First-principles data

Formula	Symmetry	System	Theory	Result	measured
M'-YTaO4	P2/c	+3% shear strain between [010] and [100]	HSE06 hybrid DFT	calculated band gap 5.77 eV	YTaO4 (P2/c): optical gap 5.1 eV (at an unstated temperature, from absorption and luminescence, on a powder)
Lu4Te5S	No. 6	-	HSE06 hybrid DFT	average distance from Te to its 3 nearest neighbors 3.008 Å; average distance from S to its 3 nearest neighbors 2.690 Å	-